Crystal & Symmetry & Case & Method & Result & experiment \\
\hline
LiCrTiO4 & Pmc21, #26 & element: Li & r²SCAN+U & energy above hull after full Li removal 107 meV/atom & - \\
K2Ba2OTe2 & I4/mmm, #139 & - & r²SCAN+rVV10 & net magnetization 0.00 μB/atom & - \\
BaSi3 & I4/mmm & - & r²SCAN & volume per atom 22.3 Å³ per atom & - \\
In(OH)3 & P31m & - & r²SCAN+rVV10 & net magnetization 0.00 μB/atom & - \\
FrIF & R-3m, #166 & - & r²SCAN+rVV10 & volume per atom 41.4 Å³ per atom & - \\
ilmenite-type MnGeO3 & R-3 & - & r²SCAN+U+rVV10 & volume per atom 10.4 Å³ per atom & MnGeO3 (Pbca): volume 12.20 Å³/atom (diffraction) \\
LiVF6 & Fm-3m, #225 & - & GGA-PBE & density ρ 2.48 g/cm^3; energy above the lowest-energy combination of other phases -56 meV/atom; cohesive energy of the solid 4.58 eV/atom & - \\
MnFeRh2 & Fm-3m & - & r²SCAN & highest magnetic moment on any atom 3.88 Bohr magnetons; Js 1.92 T; spin polarization ratio at the Fermi energy (absolute value) 63 %; min(E_non-FM) − EFM 45.3 meV per magnetic atom & - \\